Computed values

crystal  symmetry  case  method  remark  enthalpy of formation [eV per atom]  measured
Sn3S4Se2  C2/m  sheet, 1 layer  PBE+D3(BJ)  -  -0.4  -
In4PAs2Sb  Cmmm  -  DFT (r2SCAN)  -  -0.1  -
HfZr4CN4  R3m  -  DFT-PBEsol  -  -1.8  -
Hf2TiNiSi4  Pm  -  DFT-PBEsol  -  -0.6  -
ferroelectric LiTaO3  R3c  -  vdW-DF  doubtful: it includes the strain energy of another functional's geometry  -2.9  formation enthalpy -1416 kJ/mol (rhombohedral, powder, 298 K, oxide melt solution calorimetry with thermochemical cycle)
Li2AgF6  P4_2/mnm  -  DFT-PBE  doubtful: it includes the strain energy of another functional's geometry  -1.8  -
Li2ZrMoO6  R3  -  DFT-PBE  -  -2.5  -
Nb2AsP  Pmm2  -  PET-OMAD-S (machine-learned potential)  -  -0.9  -